Calculated properties

According to DFT (LDA), V_Mo⁰ in ZrMo2N3 (P6_3/mcm) (36-atom simulation cell) has a density of states within about 0.4 eV of the Fermi energy of 0.400 states/eV per atom.
At the DFT-HSE06 level, the (001) surface of Rh2B (Pnnm) (7.9 Å film) shows a calculated band gap E_g of 0.00 eV.
As measured, PuCl3 (P63/m) has a volume of 24.99 Å³/atom (diffraction). According to CHGNet 0.3.0 (machine-learned potential), plutonium trichloride (P6_3/m) has an average volume per atom of 26.0 A^3/atom.
According to CAM-B3LYP, V_Na⁰ (site 2 of 2) in Na2TlInS4 (P2/m) (32-atom simulation cell) has a total magnetic moment per cell of 1 μB and a largest atomic spin magnetic moment of 0.112 μB.
According to PBEsol+DMFT, As_Se (site 2 of 4) in FeSb2Se4 (P-1) (1 of 16 replaced) (remark: not the ground state) has a maximum long-time d-shell magnetic moment in the paramagnetic phase of 3.029 μB and a maximum instantaneous local moment of a d shell of 3.133 μB.
According to mBEEF, Si_Ge (4-fold site) in Ca2Ir4CuGe3 (C222) (1 of 9 replaced) (remark: doubtful: it includes the strain energy of another functional's geometry) has a ΔE_sub of -0.25 eV.
In the lab, TiS3 (P21/m) shows an optical gap of 1.07 eV (at an unstated temperature, from the photocurrent's spectrum, on interconnected ribbons). At the DD-RSH-CAM level, Co substituting for Ti in TiS3 (P21/m) (1 in 8) (remark: doubtful: a hybrid seldom loses a moment, so this one has probably kept a false state from its start) shows a calculated largest energy gap near the Fermi level of 1.261 eV, a calculated energy gap between occupied and unoccupied states of 0.000 eV, a total magnetic moment per cell of 0.000 μB and a largest atomic spin magnetic moment of 0.553 μB.
According to DFT-PBEsol, a neutral Sn vacancy (site 2 of 6) in La2Sn5 (P2/m) (28-atom cell) has a density of states within about 0.4 eV of the Fermi energy of 0.538 states/eV per atom.
According to mBEEF, a (10-10)-oriented surface of Y3AuAl3Si2 (P-62m) (slab thickness = 6.0 Å) has a density of states within about 0.2 eV of the Fermi energy of 0.208 states/eV per atom.
At the DFT-HSE06 level, a (001)-oriented surface of MgB2C2 (Pnnm) (slab thickness = 8.3 Å) shows an average nearest-neighbor distance of 1.637 angstrom, a vertical distance between the film's topmost and bottommost nuclei of 7.520 angstrom and a closest atom–atom distance of 1.400 angstrom.
At the DFT-PBEsol level, Mo_Nb in ZrNb3O6 (R-3) (1 of 12 replaced) (remark: doubtful) shows a calculated largest energy gap near the Fermi level of 0.635 eV.
At the optB88-vdW level, Ir_Hf in hafnium trisulfide (P2_1/m) (doped with 25% iridium) shows a total magnetic moment per cell of 1 μB and a largest atomic spin magnetic moment of 0.381 μB.
As measured, undoped SiO2 (phase not stated) has a band gap of 9.0 eV (300 K). At the HISS level, Se_O in beta-cristobalite silica (I-42d) (1 of 16 replaced) shows a calculated largest energy gap near the Fermi level of 6.178 eV and a calculated energy gap between occupied and unoccupied states of 6.178 eV.
According to DFT-r2SCAN, Pt_i⁰ in Sc6PtBi2 (P31m) (27-atom simulation cell) has a greatest distance moved by any host atom of 0.509 angstrom.
At the EV93 level, the (0001) surface of Sc4Pt2Ag (R-3m) (22.2 Å film) shows a work function of 2.32 eV.
At the DFT-HSE06 level, a (11-20)-oriented surface of Sr2YSbO6 (R-3) (slab thickness = 11.7 Å) shows an average nearest-neighbor distance of 2.082 angstrom, a vertical distance between the film's topmost and bottommost nuclei of 10.73 angstrom and a closest atom–atom distance of 1.893 angstrom.
At the MACE-MPA-0+D3(BJ) (machine-learned potential) level, Sn2LaBi3Pb2O12 (R3) shows a bulk modulus B of 65 GPa.
According to DFT-HSE06, a (010)-oriented surface of RhCoCuAl3 (Amm2) (slab thickness = 10.4 Å) has a density of states within about 0.2 eV of the Fermi energy of 0.351 states/eV per atom.
At the DFT-r2SCAN level, La2BiTe (R-3m) shows a formation energy of -1.60 eV per atom.
According to DFT-HSE06, Ge_C (site 3 of 7) in Hf4Nb2TiC7 (Imm2) (1 of 14 replaced) has a density of states within about 0.4 eV of the Fermi energy of 0.208 states/eV per atom.
At the HISS level, a (10-11)-oriented surface of PtAg2 (P-3m1) (slab thickness = 6.9 Å) shows a calculated band gap E_g of 0.00 eV.
According to DFT-r2SCAN, a (001)-oriented surface of CsC2N5 (C2/c) (slab thickness = 12.0 Å) has a calculated band gap E_g of 4.78 eV.
Experimentally, undoped Sr3Ti2O7 (I4/mmm) has a band gap of 3.14 eV (powder, UV-visible diffuse reflectance). At the B3PW91 level, Mg_Ti in n = 2 Ruddlesden–Popper Sr3Ti2O7 (1 of 8 replaced) shows a calculated largest energy gap near the Fermi level of 2.139 eV, a total magnetic moment per cell of 2 μB and a largest atomic spin magnetic moment of 0.395 μB.
According to DFT-PBEsol, a (001) film of Pd2Au5Ag2 (about 8 Å thick (on the ordered crystal's own axes)) (remark: doubtful) has a density of states within about 0.2 eV of the Fermi energy of 0.260 states/eV per atom.